First-principles data

| compound | space group | system | method | remark | valence band maximum below the vacuum level [eV] | measured |
|---|---|---|---|---|---|---|
| HfTeSe4 | P2/m | sheet, 2 layers | r2SCAN+D3(BJ) | - | 5.8 | - |
| MgZn₃Se₃Te(112̄0) surface | R3m, no. 160 | thickness t = 4.1 Å | HISS+SOC | - | 6.6 | - |
| Li2Ba2PSb | P-6m2 | (11-20) surface, 7.0 Å film | HSE06 | - | 3.2 | - |
| CaRuO3 | Pnma | (001) surface, 5.3 Å film | HSEsol | - | 4.5 | - |
| Ga₅N₂P₃(100) surface | Imm2, no. 44 | thickness t = 3.6 Å | HSE06 | - | 6.3 | - |
| GaAl4As2Sb3 | Cm | (010) surface, 8.4 Å film | r2SCAN | - | 5.2 | - |
| palladium(II) chloride | - | neutral missing chlorine atom in a sheet, simulation box of 36 atoms | HISS | - | 7.5 | - |
| CsYHgSe₃(110) surface | Cmcm, no. 63 | thickness t = 4.1 Å | PBEsol | - | 4.9 | - |
| Sc₄C₂SSe(112̄0) surface | P6̄m2, no. 187 | thickness t = 8.6 Å | LDA | - | 4.5 | - |
| K₂NaScF₆ | - | (100) thin film, roughly 12 Å in thickness, outermost F sites occupied by Cl | r2SCAN | - | 7.8 | - |
| PbPo | Fm-3m | (001) surface, 16.4 Å film | HSE12s | - | 4.7 | - |
| Sr₂MgBi₂(110) surface | Cmc2₁, no. 36 | thickness t = 4.7 Å | r2SCAN | - | 3.8 | - |
| Cs₂ThI₆(0001) surface | P3̄m1, no. 164 | thickness t = 20.5 Å | r2SCAN | - | 6.1 | - |
| Cs₂Rb₂HgBi₂(112̄0) surface | R3̄m, no. 166 | thickness t = 15.9 Å | PBEsol | - | 2.8 | - |
| InGa3Se3S | - | neutral Se vacancy (next to 3 Ga) in a sheet, 48-atom cell | HISS | doubtful | 6.2 | - |
| InSeO₃F(001) surface | P1̄, no. 2 | thickness t = 6.5 Å | WC | - | 6.7 | - |
| stishovite (SiO2) | P42/mnm | (100) surface, 6.3 Å film | PBEsol | - | 8.7 | SiO2 (amorphous): ionisation energy = 9.4 eV |
| AlB₂N₃ | P6₃/mcm, no. 193 | 2D form, number of layers: 2 | LDA | - | 5.6 | - |
| RbKMgH4 | I4mm | (100) surface, 10.1 Å film | r2SCAN | - | 3.7 | - |
| RbSnCl3 | P21/m | (100) surface, 10.9 Å film | LDA | - | 5.9 | - |
| zinc tetracyanoborate | - | 2D form | HSEsol | - | 10.8 | - |
| ScAgTe₂O₈(010) surface | Cmmm, no. 65 | thickness t = 7.1 Å | mBEEF | - | 6.1 | - |
| Ba₂ThS₆(100) surface | P4₂/nmc, no. 137 | thickness t = 8.2 Å | r2SCAN+SOC | - | 4.4 | - |
| orthorhombic SrSnO3 | Pnma | (001) surface, 8.6 Å film | r2SCAN | - | 6.2 | SrSnO3 (Pnma): ionisation energy = 8.024 eV (film, 11 nm, in situ UPS) |